Computed values

Formula & Symmetry & System & Functional & Remark & Volume per atom [A^3/atom] & measured \\
\hline
CrSn2 & P6222 & +0.75% biaxial strain in the (0001) plane & r²SCAN & doubtful & 22.7 & unstrained CrSn2 (Fddd): volume = 19.60 Å³/atom (diffraction) \\
CsKZnPb & Ama2 & - & GGA-PBEsol & - & 39.6 & - \\
Mn$_4$NiC$_2$As & P-6m2, hexagonal & - & PET-OMat-S (machine-learned potential) & - & 11.0 & - \\
CsNa$_2$AsO$_4$ & I-42m, tetragonal & - & MACE-MPA-0+D3(BJ) (machine-learned potential) & - & 16.9 & - \\
V7Rh & I4/mmm & -1% biaxial strain in the (001) plane & rMS-RPBEl & - & 13.1 & - \\
UPdSb$_2$ & P4/nmm, tetragonal & - & LDA & not the ground state & 21.3 & - \\
Au3GaTe4 & I-42m & - & GGA-PBEsol & - & 29.3 & - \\
BaIrPtO$_6$ & P312, trigonal & - & GGA-PBEsol & doubtful & 15.0 & - \\
Pt & - & - & BLYP & - & 16.6 & volume = 15.08 Å³/atom (diffraction) \\
TiPtS2Se2 & Pm & - & rev-vdW-DF2 & - & 20.6 & - \\
Ti$_4$CoCu & P4/mmm, tetragonal & -0.5% biaxial strain in the (110) plane & EAM (force field) & doubtful: it relaxed to a cell whose proportions differ from the given one's by over 8% & 15.5 & - \\
TiSn$_3$S$_6$Se$_2$ & C2, monoclinic & at 0.5 GPa & GGA-PBEsol & - & 22.8 & - \\
KTi2F7 & Cmmm & - & GGA-PBEsol & - & 13.0 & - \\
Ga2Te5 & I4/m & +3% uniaxial strain along [100] & HSE & - & 33.6 & - \\
Ag$_2$HgSnS$_2$Se$_2$ & Fmm2, orthorhombic & - & PET-OMat-S (machine-learned potential) & - & 27.2 & - \\
NpSe & Pm-3m, cubic & - & HSE & - & 22.9 & - \\
RuNb3C2N2 & P3m1 & - & GAM & - & 11.0 & - \\
Mn$_4$ZrFe$_5$ & P4/mmm, tetragonal & at 6 GPa & PET-OMat-S (machine-learned potential) & - & 11.7 & - \\
AlB$_2$Sb$_3$ & P6$_3$mc, hexagonal & - & GGA-PBEsol & - & 21.2 & - \\
TiWAlC & P-6m2, hexagonal & -1% uniaxial strain along [1-100] & r²SCAN & - & 13.3 & - \\
HfZrAsP & P-6m2, hexagonal & - & HSE & - & 18.9 & - \\
InSnBi & I4mm, tetragonal & - & PET-OMat-S (machine-learned potential) & - & 29.5 & - \\
TaRuFeIn & F-43m & - & PET-OMat-S (machine-learned potential) & - & 15.4 & - \\
GeBr$_3$ & R-3, rhombohedral & - & HSE06+D3 & - & 38.6 & - \\
AuGe4 & Ccce & - & MACE-MPA-0 (machine-learned potential) & - & 19.7 & - \\
Ag$_6$AsPS$_6$ & R3, rhombohedral & at 1 GPa & r²SCAN & - & 20.8 & - \\
KHgN₃O₆ & R3 & - & BEEF-vdW & - & 16.0 & - \\
ordered Ge$_{0.5}$Si$_{0.5}$O$_2$ & P-42$_1$m, tetragonal & - & PET-OMAD-S (machine-learned potential) & - & 8.6 & - \\
YNi$_4$InAl$_2$ & R-3m, rhombohedral & - & MACE-MPA-0 (machine-learned potential) & - & 15.9 & - \\
Nb$_2$PdS$_4$ & C2/m, monoclinic & - & GGA-PBEsol & - & 16.9 & - \\
Ni$_5$AgIn$_9$ & P31m, trigonal & -1% biaxial strain in the (0001) plane & HSE & - & 18.1 & - \\
ordered HgSe$_{0.8}$Te$_{0.2}$ & P3m1, trigonal & -0.5% uniaxial strain along [0001] & r²SCAN & - & 30.8 & - \\